Computed values

Within HSE06, LiIO3 in P63 is found to have a calculated direct band gap of 5.33 eV. MgCoNi in Imma was studied in r2SCAN, where its magnetization M equals 0.69 μ_B/atom. LaIn2 in Imma (spin polarization neglected) was studied in r2SCAN, where its formation energy equals -0.67 eV/atom. Zr2Be3Si in P-6m2 was studied in r2SCAN, where its density equals 4.70 g cm⁻³, its energy above the convex hull of competing phases equals 44 meV/atom, its E_coh per atom equals 5.07 eV/atom and its total DOS at the Fermi energy equals 0.37 per eV per atom. Cu2ZnGeSe4 in I-4 was studied in HSE06, where its calculated E_gap equals 1.16 eV. Experimentally, it has a band gap of 1.38 eV (powder, diffuse reflectance). Within r2SCAN, Ti2NbRu in Fm-3m (remark: the magnetic order is undecided) is found to have a maximum magnetic moment on an individual atom of 0.28 μB, a volume magnetization μ_0M of 0.11 T, an abs((N_↑ − N_↓)/(N_↑ + N_↓)) at E_F of 19 % and an E(lowest non-FM order) − E(FM) of 1.9 meV per magnetic atom. TaOsGe in Pnma was studied in the learned potential PET-MAD, where its energy above the crystal of the most stable alternative structure found, with both relaxed and evaluated by a machine-learned potential equals -41 meV/atom. Within r2SCAN+rVV10, beta-TeO3 (species: O2) is found to have a decomposition energy per O2 released of 1.31 eV per molecule and a relative mass loss Δm/m_0 for the first O2 release step of 6.8 %. Within r2SCAN+D4, LiAuBr2 in R-3m is found to have a density of 5.89 g cm⁻³ and an energy above the convex hull of competing phases of 68 meV/atom. BaTiTeO6 in P312 was studied in r2SCAN, where its density equals 4.98 g cm⁻³, its energy above the convex hull of competing phases equals -45 meV/atom and its E_coh per atom equals 5.35 eV/atom. KNiCoTe2 in I-4m2 was studied in r2SCAN+rVV10, where its density equals 5.77 g cm⁻³, its energy above the convex hull of competing phases equals 95 meV/atom, its E_coh per atom equals 3.56 eV/atom and its total DOS at the Fermi energy equals 0.45 per eV per atom. VS in P63/mmc was studied in a test of r2SCAN's magnetic order (no splitting calculated), where its HSE06 mean altermagnetic band splitting equals 0.000 eV.